Compound, Symmetry, System, Functional, Remark, Result, experimental value
VCoSi, F-43m, +3% biaxial strain in the (001) plane, DFT (LDA), -, "E_strain 26.45 meV per atom; average in-plane normal stress (+ tensile, − compressive) 10.88 GPa", -
CsCl-type CoAl, -, uniaxial strain ∥ [001]: +0.75%, WC, -, density of states N(E) averaged over approximately EF ± 0.2 eV 0.408 states/eV per atom, -
VC2, P6/mmm, same cell size and shape as VB2, vdW-DF-cx, -, density of states N(E) averaged over approximately EF ± 0.2 eV 0.679 states/eV per atom; highest spin moment of any atom 0.000 μ_B, -
CuGaSTe, I2_12_12_1, -, PET-OMAD-S (machine-learned potential), -, minimum optical phonon frequency ω_min at the Γ point (imaginary modes negative) 51.99 cm-1, -
Zn4SSeTe2, Cm, -, PET-MAD-S 1.6 (machine-learned potential), without LO-TO splitting, highest Γ-point phonon frequency 293 cm-1, -
Zn4SSe2Te, Pmm2, +2% uniaxial strain along [100], DFT-PBEsol, -, d_max from Zn to its first coordination shell 2.586 angstrom; mean lateral strain ε_lat -0.619 %, -
HfPd5, F-43m, -, rSCAN, -, calculated band-gap energy 0.00 eV, -
Co2Pd3Zn8, I-43m, -, DFT-PBE, -, a-axis length 9.002 angstrom, -
Sc2O2Te, I4/mmm, uniaxial strain ∥ [001]: +1%, DFT-PBE, -, mean lateral strain ε_lat -0.136 %, -
In2Ga3P5, R3m, -, GFN1-xTB (tight binding), -, mean atomic volume 23.7 Å³ per atom, -
Nb8C5, R-3m, -, DFT-PBEsol, -, density of states N(E) averaged over approximately EF ± 0.4 eV 0.468 states/eV per atom, -
BiSbSeTe2, -, "2D slab, under an in-plane biaxial strain of +4%", DFT-PBE, doubtful, electron affinity 5.13 eV, -
FeCoPtNi, Pmmm, uniaxial strain ∥ [010]: +1.5%, EAM (force field), -, E_strain 0.609 meV per atom; tension-positive uniaxial stress 1.138 GPa, -
Bi2Te3, -, 2D slab, DFT-HSE06, -, ionization potential (IP) 5.73 eV, -
MgZnSe2, P3m1, uniaxial strain ∥ [1-100]: +1%, DFT-PBE, -, mean lateral strain ε_lat -0.311 %, -
NaLiAl2Se4, P4/mmm, same cell size and shape as NaLiSc2Se4, DFT-PBE, -, C33 96.38 GPa; C44 24.08 GPa, -
FePd6Au, P4/mmm, -, MACE-MPA-0 (machine-learned potential), -, minimum optical phonon frequency ω_min at the Γ point (imaginary modes negative) 87.20 cm-1, -
Sn3Si7, R3m, -2% biaxial strain in the (0001) plane, DFT-PBEsol, -, "E_strain 9.536 meV per atom; average in-plane normal stress (+ tensile, − compressive) -3.244 GPa", -
Cs2NaAlF6, Fm-3m, -, DFT (LDA), -, ν_VRH 0.308; longitudinal sound velocity vl (polycrystalline) 4.236 km s⁻¹; aggregate shear-wave velocity VS 2.229 km s⁻¹; elastic Debye temperature θD 302.9 K, -
CoF2, P4_2/mnm, -, DFT-HSE06, -, calculated direct band gap 5.017 eV; highest spin moment of any atom 2.630 μ_B, "ordered moment = 2.57 μB (rutile, powder, for Co, neutron diffraction)"
Ta2WMoS8, Cm, +0.8% biaxial strain in the (001) plane, r2SCAN+D3(BJ), -, a-axis length 25.25 angstrom; b 3.278 angstrom; c-axis lattice parameter 5.632 angstrom; ρ 6.574 g/cm^3; mean nearest-neighbour distance 2.422 angstrom; minimum first-shell distance around W 2.410 angstrom, -
Pb3In2O5F2, I4/mmm, -, DFT-PBE, -, mean atomic volume 16.6 Å³ per atom, -
3R-MoTe2, R3m, -, optB88-vdW, -, mean atomic volume 27.3 Å³ per atom, MoTe2 (P63/mmc): volume = 24.96 Å³/atom (diffraction)
AlBN2, P-6m2, -, PBE+D3(BJ), doubtful, c-axis lattice parameter 6.827 angstrom, -